Computed values

Crystal	Space group	Case	Functional	Remark	Result	experiment
InCdAgS3	Cm	-	PET-OMat-S (machine-learned potential)	-	average volume per atom 25.6 Å3/atom	-
Ti4V	I4/m	-	MGGAC	-	density of states within about 0.4 eV of the Fermi energy 1.823 states/eV per atom	-
GaAlFe6	P4/mmm	1 + 1 superlattice	AM05	doubtful: it includes the strain energy of another functional's geometry	formation energy per atom -0.15 eV atom⁻¹	-
VInO4	I4_1/a	-	HSE	-	optical transition energy (median) 7.569 eV	-
TaMoS3Se	Pmc21	-	r2SCAN+rVV10	-	average volume per atom 19.6 Å3/atom	-
Co3NiSr4	Pmm2	-	GGA-PBEsol	-	density 4.940 g/cc; nearest-neighbor distance averaged over all atoms 2.595 Å; cell parameter a 4.044 Å; b 4.525 Å; unit cell dimension c 10.76 Å; mean Sr–neighbor distance (7 nearest neighbors) 3.190 Å	-
Ir5WTi3Ta3	Cmm2	1 + 1 superlattice	HSE	-	formation energy per atom -0.74 eV atom⁻¹	-
Ba2ZrNbO6	P4/mmm	1 + 1 superlattice	PBEsol+DMFT	-	long-time d-shell moment in the paramagnet (maximum over sites) 0.358 μB; largest instantaneous d-shell magnetic moment 1.471 μB; effective mass enhancement 1.353	-
VSe2H	-	atomically thin sheet, two layers, parallel, Se over V	rVV10	-	ionisation energy 5.63 eV	-
AuAg2	P-3m1	-	GGA-PBEsol	-	formation energy per atom -0.03 eV atom⁻¹	-
MnWO4	Cmcm	-	GGA-PBEsol	not the ground state	total magnetic moment per atom 0.83 Bohr magnetons per atom	-
Ca6SiGeO2	P4/mmm	2 + 2 superlattice	r2SCAN+D3(BJ)-ATM	-	average volume per atom 20.5 Å3/atom	-
AlScTe2	P-3m1	4 + 4 superlattice	r²SCAN	-	density 5.240 g/cc; nearest-neighbor distance averaged over all atoms 2.939 Å; cell parameter a 4.115 Å; unit cell dimension c 28.28 Å; mean Sc–neighbor distance (6 nearest neighbors) 2.945 Å; mean Al–neighbor distance (6 nearest neighbors) 2.979 Å	-
HgCdTe2	P4/mmm	3 + 3 superlattice	GGA-PBEsol	-	average volume per atom 27.2 Å3/atom	-
GaAlSeS	-	sheet	HISS	doubtful	ionisation energy 6.33 eV	-
CuRu4	C2/m	-	PET-OMAD-S (machine-learned potential)	-	incompressibility 257 GPa	-
Co3Ir	Imm2	-	r2SCAN+rVV10	doubtful: it includes the strain energy of another functional's geometry	formation energy per atom 0.01 eV atom⁻¹	-
powellite (MoCaO4)	-	-	PET-OMAD-S+D3(BJ) (machine-learned potential)	-	average volume per atom 12.4 Å3/atom	volume = 12.99 Å³/atom (298 K, diffraction)
Zn2GdSiGe	P4/mmm	1 + 1 superlattice	GGA-PBEsol	-	formation energy per atom -0.42 eV atom⁻¹	-
InMg2Rh3	P4/mmm	-	HSE	-	average volume per atom 15.2 Å3/atom	-
PtNiPd2Si2	P-4m2	1 + 1 superlattice	N12	-	formation energy per atom -0.80 eV atom⁻¹	-
CuRbC2	P4_2/mmc	-	MS-PBEl	-	optical transition energy (median) 4.683 eV	-
Pt2Co3Cu3	R-3m	2 + 2 superlattice	PBEsol+DMFT	-	long-time d-shell moment in the paramagnet (maximum over sites) 1.098 μB; largest instantaneous d-shell magnetic moment 1.715 μB; effective mass enhancement 2.578	-
PtTiGeSi	Pm	-	r²SCAN	-	density of states within about 0.4 eV of the Fermi energy 0.516 states/eV per atom	-
AuAgK2Rb2P2	C2	1 + 1 superlattice	PBE0	-	theoretical band-gap energy 2.36 eV	-
NbTaY2O8	I-4	1 + 1 superlattice	mBJ	-	CBM effective mass 3.27 m0	-
CuNiLaNaAs2	P3m1	1 + 1 superlattice	GGA-PBEsol	-	average volume per atom 19.8 Å3/atom	-
BaMgCoGa2	P4/mmm	-	GGA-PBEsol	-	theoretical band-gap energy 0.00 eV	-
Cd2TeSSe4	C2/m	1 + 1 superlattice	HSE	-	density of states within about 0.4 eV of the Fermi energy 0.070 states/eV per atom	-
A15 Mo3Si	Pm-3n	-	LDA	doubtful: it includes the strain energy of another functional's geometry	formation energy per atom -0.36 eV atom⁻¹	formation enthalpy = -116.4 kJ/mol (298 K, Knudsen effusion)
MoSnO4	I4_1md	-	LDA	-	density of states within about 0.4 eV of the Fermi energy 0.381 states/eV per atom; spin polarisation near the Fermi level 11.72 %; largest atomic spin magnetic moment 1.426 μB	-
Pt3Rh3Mg4In2	Pmma	2 + 2 superlattice	PET-OMat-S (machine-learned potential)	-	formation energy per atom -0.60 eV atom⁻¹	-